Computed values

Pd3Mo (I4/mmm) was studied in SevenNet-0 (machine-learned potential), where its average volume per atom equals 15.3 Å³/atom.
Zn2HgCdTe4 (I-4) was studied in r2SCAN, where its shear sound speed (polycrystalline) equals 1.751 km s⁻¹ and its θD from elastic constants equals 184.6 K.
The (10-10) surface plane of Pd6Ge2As (P-62m) (11.9 Å slab) was studied in HSE06 (remark: doubtful: it includes the strain energy of another functional's geometry), where its specific surface energy equals 1.35 J/m2.
Within r2SCAN, the (100) surface plane of SnPb4Te5 (I4/mmm) (4.5 Å slab) is found to have an electron affinity χ of 3.56 eV.
The (110) surface plane of GaCoRuZr (F-43m) (10.8 Å slab) was studied in r2SCAN, where its electronic DOS in a window of about ±0.2 eV centered on the Fermi energy equals 0.530 states/eV per atom.
Within r²SCAN+rVV10, AuPt3Hf4 (Pm) is found to have an electronic DOS in a window of about ±0.4 eV centered on the Fermi energy of 0.580 states/eV per atom.
FeAgI4 (I-4) was studied in r²SCANh (remark: not the ground state), where its maximum local spin moment equals 3.775 μB.
Within r2SCAN, PdAl3 (Pnma) is found to have a lattice parameter along the a axis of 6.586 Å, a cell parameter along the b axis of 7.885 Å and a length of lattice vector c of 4.994 Å.
The (001) surface plane of SnV (I4/mmm) (7.4 Å slab) was studied in HSE06, where its electron work function equals 4.51 eV.
Neutral aluminum on the phosphorus site (site 2 of 2) in ordered AlP0.6Sb0.4 (Imm2) (pure-element reservoirs, 50-atom supercell) was studied in r2SCAN, where its energy of formation equals 4.00 eV.
Within HSE06, the (100) surface of V5Cr (Cmmm) (8.3 Å film) is found to have a calculated E_gap of 0.00 eV.
Within r²SCAN+D3(BJ)-ATM, a zinc substitutional on cadmium in CdMgRb2F6 (P4/mmm) (1-in-4 replacement) is found to have an energy of substitution of -0.55 eV.
A neutral missing tantalum atom in IrTaO4 (C2/m) (48-atom simulation cell) was studied in r2SCAN, where its average outward relaxation of the first-neighbor shell around the defect equals 0.201 Å and its maximum displacement of a host atom from its unrelaxed position equals 0.248 Å.
Experiment gives TiSrO3 (Pm-3m) a volume of 11.91 Å³/atom (diffraction). TiSrO3 (P2_1/m) was studied in HSE06, where its average volume per atom equals 16.4 Å³/atom.
Al substituting for Zn (site 1 of 3) in MgLa2Pt3Zn4 (C222) (1 in 12) was studied in HSE06, where its energy of substitution equals -0.59 eV.
Within MVS, a nanosheet of ThLi2Br6 (P-31m) (1 ML) is found to have an electron affinity χ of 3.34 eV.
An indium substitutional on silver in Cu6Ag (I4/mmm) (1-in-5 replacement) was studied in HSE06, where its electronic DOS in a window of about ±0.4 eV centered on the Fermi energy equals 0.235 states/eV per atom.
Ge3Si3N8 (Cc) was studied in r²SCAN+D3(BJ), where its average electron effective mass equals 0.37 m₀.
Within LDA, Sc2SbTe (R3m) is found to have an electronic DOS in a window of about ±0.4 eV centered on the Fermi energy of 0.565 states/eV per atom.
Within r2SCAN, a magnesium substitutional on indium (7-fold site) in In4Pt3 (R-3m) (1-in-16 replacement) is found to have an energy of substitution of -0.35 eV.
A neutral nitrogen interstitial defect in Ag7Pt (Fm-3m) (32-site supercell, μ_Pt at the Pt-rich limit) was studied in r2SCAN (remark: doubtful), where its energy of formation equals 3.01 eV.
Within r2SCAN, neutral nickel on the tungsten site in NiPtRhW (I-4m2) (32-atom simulation cell) is found to have an electronic DOS in a window of about ±0.4 eV centered on the Fermi energy of 0.817 states/eV per atom.
Within HSE06, neutral hafnium on the tin site in SnHfSi2O8 (Cmmm) (48-atom simulation cell) is found to have a calculated largest energy gap near the Fermi level of 4.322 eV and a calculated highest occupied to lowest unoccupied eigenvalue gap of 4.322 eV.
An indium substitutional on magnesium (13-fold site) in Ag4YMg6 (P-6m2) (1-in-18 replacement) was studied in LDA, where its electronic DOS in a window of about ±0.4 eV centered on the Fermi energy equals 0.438 states/eV per atom.
Within HSE06, a (100)-oriented slab of Co2ZrP2 (about 7 Å thick, orientation given in the ordered crystal's axes, with copper in place of the outermost cobalt) is found to have an electronic DOS in a window of about ±0.2 eV centered on the Fermi energy of 0.365 states/eV per atom.
Within r2SCAN, a gallium substitutional on copper (site 1 of 2) in kesterite ZnCu2GeTe4 (1-in-10 replacement) is found to have an energy of substitution of 0.61 eV.
Within LDA, Sn2RbKS2O (C2/m) (remark: doubtful: it includes the strain energy of another functional's geometry) is found to have a ΔEf of -1.07 eV/atom.
Within rev-vdW-DF2, a nanosheet of GaIn3TeSe3 (Pm) (2 ML) is found to have an average electron effective mass of 0.13 m₀.
Pd substituting for Cu in Hf4CuP (P4/mcc) (1 in 4) was studied in r2SCAN, where its electronic DOS in a window of about ±0.4 eV centered on the Fermi energy equals 0.740 states/eV per atom.
CdBa2B2O6 (C2/m) was studied in MACE-MPA-0 (machine-learned potential), where its average volume per atom equals 14.4 Å³/atom.
Within N12, Co3Fe5B4 (Amm2) is found to have an electronic DOS in a window of about ±0.4 eV centered on the Fermi energy of 0.915 states/eV per atom, a spin polarization ratio near the Fermi energy of -25.18 % and a maximum local spin moment of 1.769 μB.
An arsenic substitutional on phosphorus in Ba5SbP2 (Fmmm) (1-in-8 replacement) was studied in PBEsol, where its energy of substitution equals -0.10 eV.